We ran rigid-ion Morse (force field) on ZrAl₂BaO₆ in P4/mmm and found that its V/N is 10.6 Å³/atom.
We ran PET-MAD-S 1.6+D3(BJ) (machine-learned potential) on BiAsSe₂Te in R3m (remark: without LO-TO splitting) and found that its top zone-centre optical mode is 213 cm^-1.
When hcp Au is calculated with PBE, the V/N is 18.0 Å³/atom. In the lab, Au (P63/mmc) shows a volume of 17.77 Å³/atom (diffraction).
We ran HSE06@PBE on h-BN in P63/mmc (+0.5% biaxial strain in the (0001) plane) and found that its calculated bandgap is 4.78 eV. In the lab, unstrained BN (hexagonal, P63/mmc) shows a band gap of 5.97 eV (bulk).
We ran PBE+U on CrTlLiF₆ in P3̄ and found that its magnetization M is 0.00 Bohr magnetons per atom.
We ran r²SCAN+D3(BJ) on B₂NP in P6̄m2 (at p = 4 GPa) and found that its volume strain ε_V is -9.800 %.
When LiAlO2 in P41212 is calculated with PBEsol, the E_form is -2.79 eV per atom. In experiments on it, the formation enthalpy is -1188.7 kJ/mol (γ, 298.15 K, solution calorimetry).
We ran PBEsol on Cr₃FeC₄ in Pmmm and found that its magnetization M is 0.64 Bohr magnetons per atom.
We ran PBE on Ta₂Sr₂O₇ in Fd3̄m and found that its c44 is 110.4 GPa, its ν_H is 0.240, its longitudinal wave velocity of the polycrystalline aggregate is 6.361 km s⁻¹, its transverse acoustic velocity v_T in polycrystalline form is 3.722 km s⁻¹ and its elastic Debye temperature θ_D is 509.0 K.
When Hf₃Pb₃N₈ in Imm2 (in the unit cell of Zr₃Hf₃N₈) is calculated with PBE, the incompressibility is 218 GPa.
We ran PET-MAD-S 1.6 (machine-learned potential) on trigonal Se and found that its c44 is 7.29 GPa, its ν_H is 0.250, its longitudinal wave velocity of the polycrystalline aggregate is 1.822 km s⁻¹, its transverse acoustic velocity v_T in polycrystalline form is 1.052 km s⁻¹ and its elastic Debye temperature θ_D is 110.4 K. Measurements on Se (P3121) find a C44 of 18.3 GPa (single crystal), a Poisson's ratio of 0.27 (trigonal, isotropic value calculated from elastic data), a longitudinal speed of sound of 3350 m/s (293 K) and a Debye temperature of 151 K (trigonal, measured at about half the Debye temperature). Measurements on Se (amorphous) find a transverse speed of sound of 0.96 km/s (290 K).
We ran PBEsol on SrSi₆N₈ in Imm2 (-3% [001] uniaxial strain) and found that its strain-induced change in total energy is 10.97 meV/atom and its uniaxial stress (+ tensile, − compressive) is -9.717 GPa.
When GeNbCSn in Pmm2 is calculated with optB88-vdW, the electronic density of states near the Fermi level (within about 0.2 eV) is 0.606 states/eV per atom and the average electron speed at the Fermi level is 4.321 10⁵ m/s.
We ran PBE on Ga3Al3N5As in Cm (-2% biaxial strain in the (010) plane) and found that its maximum first-shell Ga–neighbour separation r_max is 2.042 Å and its ε_zz (z normal to the (010) plane) is 1.579 %.
We ran r2SCAN on NbHf₂TiO₈ in Cmm2 (remark: doubtful) and found that its electronic density of states near the Fermi level (within about 0.4 eV) is 0.259 states/eV per atom and its electron spin polarization in an energy window around E_F is 82.57 %.
We ran PBE on PdIrGe in P6̄2m and found that its cell length a is 6.475 Å, its unit cell dimension c is 3.828 Å, its density ρ is 13.30 g cm⁻³ and its mean nearest-neighbor separation is 2.510 Å.